Simulation summary

[DFT-PBEsol] tetragonal Fe6PtCu (space group P4/mmm, no. 123): cell volume per atom = 12 A^3/atom
[rev-vdW-DF2] hexagonal MoPI (space group P-6m2, no. 187), at 2 GPa: cell volume per atom = 20 A^3/atom
[PBE+D3] monoclinic Sn2S3Se (space group Cm, no. 8), -1.5% biaxial strain in the (100) plane: cell volume per atom = 24 A^3/atom
[DFT-PBEsol] tetragonal GeSi5 (space group I-4m2, no. 119): cell volume per atom = 21 A^3/atom
[optB88-vdW] TaNb4N5 (space group C2/m), at 10 GPa: cell volume per atom = 11 A^3/atom
[PET-OMat-S (machine-learned potential)] tetragonal Zr3HfO8 (space group P-4m2, no. 115): cell volume per atom = 11 A^3/atom
[DFT-PBE] Sn2GeSiO8 (space group C2): cell volume per atom = 17 A^3/atom
[rev-vdW-DF2] Re4Se3Te5 (space group Pm): cell volume per atom = 24 A^3/atom
[DFT-PBEsol] monoclinic La3YO6 (space group Cm, no. 8), -1% biaxial strain in the (001) plane: cell volume per atom = 15 A^3/atom
[SevenNet-l3i5+D3(BJ) (machine-learned potential)] MgO (space group P42/mnm), -1% uniaxial strain along [001]: cell volume per atom = 12 A^3/atom [lab value: unstrained MgO (Fm-3m): volume = 9.33 Å³/atom (298 K, diffraction)]
[PET-OMAD-S (machine-learned potential)] monoclinic Hf3CN2 (space group C2/m, no. 12): cell volume per atom = 12 A^3/atom
[DFT-PBEsol] cubic K3Bi: cell volume per atom = 39 A^3/atom [lab value: K3Bi (P63/mmc): volume = 45.17 Å³/atom (diffraction)]
[MACE-MPA-0 (machine-learned potential)] monoclinic Mn2Cu3 (space group C2/m, no. 12), +2% biaxial strain in the (001) plane: cell volume per atom = 13 A^3/atom
[WC] AlF3 (space group Pm-3m), -2% biaxial strain in the (001) plane: cell volume per atom = 11 A^3/atom [lab value: unstrained AlF3 (R-3c): volume = 10.92 Å³/atom (diffraction)]
[DFT-PBEsol] rhombohedral Li2ZrMoO6 (space group R3, no. 146): cell volume per atom = 11 A^3/atom
[DFT (LDA)] orthorhombic Ga2BAs3 (space group Imm2, no. 44), -2% biaxial strain in the (010) plane: cell volume per atom = 18 A^3/atom